Task: estimate the r²SCAN result for orthorhombic Cu4PdLi (space group No. 51).
Answer: theoretical electronic band gap 0.00 eV

Task: estimate the HSE result for monoclinic SbI3 (space group No. 9).
Answer: theoretical electronic band gap 2.07 eV
In the lab, SbI3 (R-3) shows a band gap of 2.1 eV (single crystal, 295 K, optical absorption).

Task: estimate the HSE result for rhombohedral NH3F (space group No. 166).
Answer: theoretical electronic band gap 8.41 eV

Q: What does HSE give for tetragonal BeSi3P2 (space group No. 119)?
A: The theoretical electronic band gap is 1.23 eV.